DFT-LDA run on InAl3N3P (P3m1) finished: E_f = -0.9 eV atom⁻¹
HSE06 hybrid DFT run on YC6 (R-3m, rhombohedral), constrained to the CaC6 lattice finished: DOS within ~0.2 eV of EF = 0.192 states/eV per atom
r2SCAN meta-GGA run on BeCdO2 (I-42d, tetragonal), 6 GPa finished: lowest zone-center optical phonon frequency (negative if imaginary) = 126.1 1/cm, average lattice thermal conductivity at 300 K = 8.880 W m-1 K-1, lattice thermal conductivity perpendicular to the c axis at 300 K = 9.142 W m-1 K-1, lattice thermal conductivity parallel to c (300 K) = 8.358 W m-1 K-1, mean κ_lat of the monoisotopic crystal at T = 300 K = 9.086 W m-1 K-1
rVV10 run on ZnI2 (P-3m1) (remark: without LO-TO splitting) finished: highest-frequency Γ mode without LO–TO splitting = 148 1/cm
DFT (PBEsol) run on KLi2SbSeS3 (Cm, monoclinic) finished: orientationally averaged electronic relative permittivity εr,∞ = 4.978, zero-frequency electronic refractive index (directional average) = 2.231
DFT (PBEsol) run on BaAu2P2 (I4/mmm, tetragonal) finished: DOS within ~0.2 eV of EF = 0.226 states/eV per atom
PBEsol+D3(BJ) run on CdZnSi2SbP3 (P1), at 6 GPa finished: calculated E_gap = 0.8 eV
r2SCAN meta-GGA run on LiTlSSe (I212121) finished: calculated smallest valence-to-conduction band gap at the same k-point = 1.350 eV
r2SCAN meta-GGA run on C54-titanium disilicide finished: a = 4.776 Å, length of lattice vector b = 8.226 Å, c-axis lattice parameter = 8.527 Å, density ρ = 4.125 g cm⁻³, average nearest-neighbour interatomic distance = 2.529 Å; vs expt.: a = 4.8, b = 8.268, c = 8.552 Å (diffraction, on the paper's own axes), density = 4 g/cm³ (orthorhombic)
MACE-MPA-0 (machine-learned potential) run on Hf2RhCu3 (P4mm) finished: lowest zone-center optical phonon frequency (negative if imaginary) = 64.44 1/cm
r2SCAN meta-GGA run on antifluorite dimagnesium carbide finished: a = 5.422 Å, density ρ = 2.526 g cm⁻³, average nearest-neighbour interatomic distance = 2.348 Å, shortest Mg–neighbor distance in the first coordination shell = 2.348 Å, maximum first-shell Mg–neighbour separation r_max = 2.348 Å; vs expt.: density = 2.503 g/cm³ (cubic)
HSEsol run on Ti2Zn (P-62m, hexagonal), constrained to the Ti2Al lattice finished: calculated E_gap = 0.0 eV